{"formula": "1T-HfS2", "case": "strained +2.25% in shear between [1-100] and [0001]", "xc": "PET-OMat-S+D3(BJ) (machine-learned potential)", "energy relative to the unstrained structure [meV atom⁻¹]": 0.413, "τ_shear [GPa]": 0.264}
{"formula": "cristobalite-type BPO4", "case": "uniaxial strain ε = +1% along [100]", "xc": "r2SCAN meta-GGA", "remark": "doubtful", "orientationally averaged effective hole mass (harmonic average) [mₑ]": 3.658}
{"formula": "HfMoO5", "sg": "Pmn21", "case": "-1.2% uniaxial strain along [010]", "xc": "DFT (PBE)", "d_max from Mo to its first coordination shell [Å]": 1.761, "mean ε_trans [%]": 0.230}
{"formula": "Sn2TiTaO6", "sg": "Pmm2", "case": "-1% biaxial strain parallel to (001)", "xc": "r2SCAN meta-GGA", "volume per atom [A^3/atom]": 13.1}
{"formula": "VNiSi", "sg": "F-43m", "xc": "DFT (PBE)", "volume per atom [A^3/atom]": 13.7}
{"formula": "CaNb2O6", "sg": "P42/mnm", "case": "-2.4% biaxial strain in the (001) plane", "observed": "unstrained CaNb2O6 (Pbcn): volume = 12.41 Å³/atom (diffraction)", "xc": "PET-OMAD-S (machine-learned potential)", "volume per atom [A^3/atom]": 12.1}
{"formula": "In2GaAlO6", "sg": "P-6m2", "xc": "SevenNet-0 (machine-learned potential)", "volume per atom [A^3/atom]": 11.6}
{"formula": "HgCdSeTe", "sg": "R3m", "xc": "DFT (PBEsol)", "density ρ [g/cm3]": 6.862, "nearest-neighbor distance averaged over all atoms [Å]": 2.697, "unit cell dimension a [Å]": 4.467, "cell length c [Å]": 21.83, "Cd-site bond length averaged over the 4 nearest neighbours [Å]": 2.721}
{"formula": "TiTaN2O", "sg": "Fmmm", "xc": "MACE-MPA-0 (machine-learned potential)", "volume per atom [A^3/atom]": 11.6}
{"formula": "D022 ZrAl3", "sg": "I4/mmm", "case": "fixed ZrGa3 cell", "xc": "DFT (PBE)", "DOS within ~0.2 eV of EF [states/eV per atom]": 0.318}
{"formula": "PtNi3Ge2Si2", "sg": "Pm", "xc": "AM05", "volume per atom [A^3/atom]": 13.3}
{"formula": "8H-SiC", "case": "[1-100] axis strained by +1%, remaining dimensions unchanged", "observed": "unstrained SiC (cubic, F-43m): smallest direct gap = 6.0 eV (300 K)", "xc": "HSE06@PBE", "calculated lowest direct band-gap energy E_dir [eV]": 3.857}
{"formula": "Hf2Zr2WC5", "sg": "R-3m", "case": "-1% biaxial strain parallel to (0001)", "xc": "DFT (PBEsol)", "unit cell dimension a [Å]": 3.198, "cell length c [Å]": 39.92, "density ρ [g/cm3]": 11.04, "nearest-neighbor distance averaged over all atoms [Å]": 2.258, "minimum first-shell coordination distance d_min of Zr [Å]": 2.299, "d_max from Zr to its first coordination shell [Å]": 2.315}
{"formula": "InGa3Se3S", "sg": "P3m1", "xc": "PET-OMat-S+D3(BJ) (machine-learned potential)", "volume per atom [A^3/atom]": 24.8}
{"formula": "PtNi7Si8", "sg": "Cm", "case": "uniaxial strain ε = -3% along [010]", "xc": "DFT (PBE)", "DOS within ~0.4 eV of EF [states/eV per atom]": 0.312, "uniaxial tensile stress (negative in compression) [GPa]": -1.859}
{"formula": "CaCrO4", "sg": "I41/amd", "observed": "volume = 13.89 Å³/atom (diffraction)", "xc": "revPBE", "volume per atom [A^3/atom]": 14.7}
{"formula": "Y8O8STe3", "sg": "P4/mmm", "xc": "MACE-MPA-0 (machine-learned potential)", "formation energy from the elements [eV/atom]": -3.06}
{"formula": "rhombohedral KNbO3", "case": "+1% biaxial strain parallel to (0001)", "xc": "CHGNet 0.3.0 (machine-learned potential)", "energy relative to the unstrained structure [meV atom⁻¹]": 1.619, "avg. in-plane stress (+ = tension) [GPa]": 1.815}
{"formula": "CoNiGe2Si2", "sg": "R-3m", "xc": "DFT (PBEsol)", "unit cell dimension a [Å]": 3.870, "cell length c [Å]": 19.11, "density ρ [g/cm3]": 6.409, "nearest-neighbor distance averaged over all atoms [Å]": 2.345, "minimum first-shell coordination distance d_min of Ge [Å]": 2.328, "d_max from Ge to its first coordination shell [Å]": 2.394}
{"formula": "Mg2GeSiN4", "sg": "P2_1", "xc": "DFT (PBEsol)", "density ρ [g/cm3]": 3.808, "nearest-neighbor distance averaged over all atoms [Å]": 1.853, "unit cell dimension a [Å]": 5.390, "unit-cell edge length b [Å]": 5.074, "cell length c [Å]": 6.550, "cell angle beta (conventional cell) [degrees]": 90.14}
{"formula": "HfSeTe", "case": "sheet", "xc": "r2SCAN meta-GGA", "conduction band minimum below the vacuum level [eV]": 4.71}
{"formula": "NbN", "sg": "P6_3mc", "observed": "NbN (ε, hexagonal, P63/mmc): formation enthalpy = -234 kJ/mol", "xc": "revPBE", "remark": "doubtful: it includes the strain energy of another functional's geometry", "formation energy from the elements [eV/atom]": -0.64}
{"formula": "AlTaSe4", "sg": "I4_1md", "xc": "rSCAN", "remark": "doubtful: it includes the strain energy of another functional's geometry", "formation energy from the elements [eV/atom]": -0.73}
{"formula": "ordered Sn0.25Si0.75C", "sg": "P-43m", "case": "uniaxial strain ε = +0.8% along [111]", "xc": "GFN1-xTB (tight binding)", "remark": "doubtful", "orientationally averaged effective hole mass (harmonic average) [mₑ]": 1.028}